DFT results

PBEsol predicts that Pb substituting for Al in AgAlSiS4 in I-4 (1 in 5) has a theoretical maximum gap around the Fermi energy of 1.863 eV and a theoretical E_LUMO − E_HOMO of 0.000 eV.
AM05 predicts that a neutral Li interstitial in Al4As3Sb in P3m1 (64-atom cell) has a theoretical maximum gap around the Fermi energy of 0.610 eV and a theoretical E_LUMO − E_HOMO of 0.000 eV.
HSE06 gives a neutral I vacancy in CuFeBr2I2 in C2 (30-atom cell) (remark: not the ground state) a theoretical maximum gap around the Fermi energy of 1.166 eV, a theoretical E_LUMO − E_HOMO of 1.166 eV, a total magnetic moment per cell of 24 μB and a maximum site-projected spin moment of 3.904 μB.
mTASK gives a neutral zinc vacancy defect (site 1 of 3) in CdZn3Se4 in #160 (calculated in a cell of 32 atoms) (remark: doubtful: the moment doesn't fit the electron count, so bands are partly filled on this k-mesh) a theoretical maximum gap around the Fermi energy of 2.472 eV and a theoretical E_LUMO − E_HOMO of 0.000 eV. Experiment gives CdZn3Se4 (alloy, F-43m) a band gap of 2.46 eV (film, 15 K, photoluminescence).
HSE06 gives a phosphorus-on-oxygen substitution in 2H-copper aluminum oxide (site fraction 1/16) a theoretical maximum gap around the Fermi energy of 1.934 eV, a theoretical E_LUMO − E_HOMO of 0.000 eV, a total magnetic moment per cell of 1 μB and a maximum site-projected spin moment of 0.310 μB.
r2SCAN predicts that an aluminum-on-cadmium substitution in Cd2Zn2SSe3 in #38 (site fraction 1/8) has a theoretical maximum gap around the Fermi energy of 1.374 eV and a theoretical E_LUMO − E_HOMO of 0.000 eV.
HSE06 gives Ga3AlBAs5 in Cm a theoretical maximum gap around the Fermi energy of 1.351 eV and a theoretical E_LUMO − E_HOMO of 1.351 eV.
HSE06 gives P substituting for O (3-fold site) in Sr2InSbO6 in C2/m (1 in 18) a theoretical maximum gap around the Fermi energy of 1.509 eV, a theoretical E_LUMO − E_HOMO of 1.509 eV, a total magnetic moment per cell of 1 μB and a maximum site-projected spin moment of 0.490 μB. Experimentally, Sr2InSbO6 (P21/c) has an optical gap of 4.0 eV (roughly, leaving aside a weak absorption at lower energies, at room temperature, by diffuse reflectance, on a powder).
HSE06 gives Ga6AlAs6Sb in #160 a theoretical maximum gap around the Fermi energy of 0.472 eV and a theoretical E_LUMO − E_HOMO of 0.472 eV.
WC gives Mg2Si in Fm-3m a theoretical maximum gap around the Fermi energy of 0.235 eV and a theoretical E_LUMO − E_HOMO of 0.235 eV. In experiments on it, the band gap is 0.77 eV (extrapolated to 0 K).
HSE06 gives a tungsten-on-nickel substitution in nickel orthosilicate (Ni2SiO4) in #227 (x_W = 25%) a theoretical maximum gap around the Fermi energy of 1.286 eV, a theoretical E_LUMO − E_HOMO of 0.000 eV, a total magnetic moment per cell of 8 μB and a maximum site-projected spin moment of 2.226 μB.
HSE06 predicts that a neutral germanium vacancy defect (6-fold site) in ZrTiGe2O8 in #8 (calculated in a cell of 36 atoms) has a theoretical maximum gap around the Fermi energy of 1.436 eV, a theoretical E_LUMO − E_HOMO of 0.442 eV, a total magnetic moment per cell of 4 μB and a maximum site-projected spin moment of 0.956 μB.
HSE06 gives a neutral gallium-on-indium antisite defect (site 5 of 5) in In5GaP3As3 in #6 (calculated in a cell of 24 atoms) a theoretical maximum gap around the Fermi energy of 0.680 eV and a theoretical E_LUMO − E_HOMO of 0.680 eV.
HSE06 predicts that an aluminum-on-cadmium substitution in orthorhombic cadmium diphosphide (site fraction 1/8) has a theoretical maximum gap around the Fermi energy of 1.777 eV and a theoretical E_LUMO − E_HOMO of 0.000 eV. Measurements on undoped CdP2 (P43212) find a band gap of 2.02 eV (single crystal, 293 K).
HSE06 gives a titanium-on-cadmium substitution in wurtzite-stannite Cu2CdSiS4 (site fraction 1/4) a theoretical maximum gap around the Fermi energy of 1.780 eV, a theoretical E_LUMO − E_HOMO of 1.780 eV, a total magnetic moment per cell of 2 μB and a maximum site-projected spin moment of 1.576 μB. Experiment gives undoped Cu2CdSiS4 (orthorhombic, Pmn21) a band gap of 2.45 eV.
HSE06 predicts that an arsenic-on-sulfur substitution (next to 3 Ag, 2 Ba and 1 Bi) in Ba2Ag5BiS6 in #12 (x_As = 8.33%) has a theoretical maximum gap around the Fermi energy of 1.657 eV and a theoretical E_LUMO − E_HOMO of 0.000 eV.
HSE06+D3(BJ) predicts that Br substituting for Cl in SrH4O2Cl2 in C2/c (1 in 8) has a theoretical maximum gap around the Fermi energy of 6.448 eV and a theoretical E_LUMO − E_HOMO of 6.448 eV.
r2SCAN predicts that Cu3Ga3SiSe8 in #81 has a theoretical maximum gap around the Fermi energy of 1.214 eV and a theoretical E_LUMO − E_HOMO of 1.214 eV.
PBEsol+D3(BJ) predicts that KIn5S8 in C2/m has a theoretical maximum gap around the Fermi energy of 1.309 eV and a theoretical E_LUMO − E_HOMO of 1.309 eV.
HSE06 gives an aluminum-on-zinc substitution (site 1 of 4) in Cd2Zn4S5Se in #160 (site fraction 1/16) a theoretical maximum gap around the Fermi energy of 1.502 eV and a theoretical E_LUMO − E_HOMO of 0.000 eV.
LDA predicts that P substituting for N (3-fold site) in Zr3N4 in R-3m (1 in 28) has a theoretical maximum gap around the Fermi energy of 1.007 eV and a theoretical E_LUMO − E_HOMO of 1.007 eV. Experiment gives undoped Zr3N4 (cubic Th3P4 type, I-43d) a band gap of 1.6 eV (direct; spectroscopy combined with theory, soft X-ray spectroscopy).
TASK gives HfZr3S7Se in #156 a theoretical maximum gap around the Fermi energy of 1.207 eV and a theoretical E_LUMO − E_HOMO of 1.207 eV.
HISS gives neutral hydrogen at an interstitial site in Cu2MnZrS4 in #42 (calculated in a cell of 32 atoms) a theoretical maximum gap around the Fermi energy of 1.570 eV, a theoretical E_LUMO − E_HOMO of 1.570 eV, a total magnetic moment per cell of 1 μB and a maximum site-projected spin moment of 4.363 μB.
HSE06+D3(BJ) predicts that As substituting for Te (4-fold site) in TaTe2Br2 in C2/m (1 in 16) (remark: doubtful) has a theoretical maximum gap around the Fermi energy of 0.262 eV and a theoretical E_LUMO − E_HOMO of 0.000 eV.
HSE06 predicts that chalcopyrite silver aluminum telluride has a theoretical maximum gap around the Fermi energy of 2.112 eV and a theoretical E_LUMO − E_HOMO of 2.112 eV. In experiments on it, the band gap is 2.27 eV (300 K, room-temperature measurement quoted from Tell et al.).
HSE06 predicts that MgCd6Se3Te4 in R3m has a theoretical maximum gap around the Fermi energy of 1.162 eV and a theoretical E_LUMO − E_HOMO of 1.162 eV.
HSE06 predicts that a scandium-on-tantalum substitution in tantalum dioxide (TaO2) in #88 (site fraction 1/8) has a theoretical maximum gap around the Fermi energy of 2.677 eV and a theoretical E_LUMO − E_HOMO of 0.000 eV. Experiment gives TaO2 (P42/mnm) a band gap of 0.3 eV (film, spectroscopic ellipsometry).
Hartree-Fock gives Pb3SnTe4 in R-3m a theoretical maximum gap around the Fermi energy of 4.972 eV and a theoretical E_LUMO − E_HOMO of 4.972 eV.
DD-r2SCANH gives an indium-on-magnesium substitution in MgAl2GeO6 in #15 (site fraction 1/4) a theoretical maximum gap around the Fermi energy of 2.773 eV, a theoretical E_LUMO − E_HOMO of 2.719 eV, a total magnetic moment per cell of 1 μB and a maximum site-projected spin moment of 0.352 μB.
r2SCAN0 gives O substituting for S (2-fold site) in NaBS2 in R-3c (1 in 24) a theoretical maximum gap around the Fermi energy of 4.627 eV and a theoretical E_LUMO − E_HOMO of 4.627 eV.
HSE06 gives a fluorine-on-oxygen substitution (next to 2 Al and 2 Ga) in CuGa3Al2O8 in #44 (site fraction 1/16) (remark: doubtful: the cell isn't fully relaxed) a theoretical maximum gap around the Fermi energy of 0.388 eV and a theoretical E_LUMO − E_HOMO of 0.000 eV.
PBEsol+SOC predicts that a neutral scandium vacancy defect (site 3 of 4) in Sc5Al3N8 in #99 (calculated in a cell of 32 atoms) has a theoretical maximum gap around the Fermi energy of 0.292 eV and a theoretical E_LUMO − E_HOMO of 0.000 eV.